Simulation summary

PW91 predicts that a film, in (100) orientation, of Al2Cu (thickness of about 9 Å, with substitution of the outermost Al by Ir) has a density of states within about 0.2 eV of the Fermi energy of 0.482 states/eV per atom.
r2SCAN+rVV10 gives BeBrCl (Ima2) (remark: doubtful: it includes the strain energy of another functional's geometry) a formation energy per atom of -1.51 eV/atom.
PBEsol predicts that KNbS2 (11-20) (P6_3/mmc, No. 194) (5.1 Å thick layer) has a surface energy σ of 1.00 J m-2.
PET-OMAD-S (machine-learned potential) predicts that KNaGe7 (11-20) (P3m1, No. 156) (6.3 Å thick layer) has a surface energy σ of 0.43 J m-2.
HSE06@PBE predicts that Pb4Al2TaNbO12 (I4/mmm, No. 139) has a calculated bandgap of 2.64 eV.
PBE predicts that NaAg3Li4Se4 (P-43m) has a bulk modulus B of 41 GPa.
r2SCAN+D4 gives cadmium dichloride (R-3m, No. 166) an atomic volume of 25.1 A^3/atom. Experiment gives CdCl2 (R-3m) a volume of 24.94 Å³/atom (diffraction).
PBEsol gives a neutral vacancy on the indium sublattice in InAuSb2 (P3m1, No. 156) (relative to the pure elements, supercell of 36 atoms) a formation energy E_f of 1.02 eV.
PBEsol predicts that CoNiGeSi (P2_1, No. 4) has a length of lattice vector a of 4.513 Å, a lattice parameter b of 4.498 Å, a lattice constant c of 4.525 Å, a density of 7.894 g/cm^3, an average nearest-neighbour interatomic distance of 2.347 Å and a conventional-cell β of 90.44 degrees.
MS2 gives AlGa3P4 (P-43m, No. 215) a formation energy per atom of -0.50 eV/atom.
HSE06 gives a neutral vacancy on the carbon sublattice in a sheet of germanium carbide (supercell size: 32 atoms) a calculated HOMO-LUMO energy gap ΔE_HL of 1.105 eV.
vdW-DF-cx predicts that Na2HgO2 (110) (I4/mmm, No. 139) (7.4 Å thick layer) has a valence band maximum below the vacuum level of 4.51 eV.